Computed values

AlN (space group F-43m), +3% biaxial strain in the (001) plane by WC -> mean atomic volume 10.8 Å3/atom [measured: unstrained AlN (P63mc): volume 10.43 Å³/atom (diffraction)]
CuC2NH2Br (space group P-1), -2.4% biaxial strain in the (010) plane by HSE06+D3(BJ) -> mean atomic volume 13.2 Å3/atom [measured: unstrained CuC2NH2Br (P-1): volume 13.89 Å³/atom (120 K, diffraction)]
TiPt2Al (space group Fm-3m) by AM05 -> mean atomic volume 14.9 Å3/atom
ScNbO4 (space group C2/m) by SevenNet-l3i5 (machine-learned potential) -> mean atomic volume 14.2 Å3/atom
SrKTlO2 (space group C2/m) by vdW-DF-C09 -> mean atomic volume 20.6 Å3/atom
AsP (space group P-3m1), 4 GPa by r2SCAN+D3(BJ) -> mean atomic volume 19.7 Å3/atom
YPd4Ag (space group F-43m) by HSE06 hybrid DFT -> mean atomic volume 17.6 Å3/atom
NbPdGa (space group I4mm) by r2SCAN+SOC -> mean atomic volume 15.5 Å3/atom
KLi6PO6 (space group R-3m) by GGA-PBEsol -> mean atomic volume 8.6 Å3/atom
CdI2-type SiS2 (space group P-3m1), +1% uniaxial strain along [11-20] by BEEF-vdW -> mean atomic volume 19.7 Å3/atom [measured: unstrained SiS2 (I-42d): volume 21.34 Å³/atom (diffraction)]
AgSbS (space group C2/m) by SCAN+rVV10 -> mean atomic volume 23.6 Å3/atom
Ga2Al2PAs3 (space group Fmm2) by GFN1-xTB (tight binding) -> mean atomic volume 22.5 Å3/atom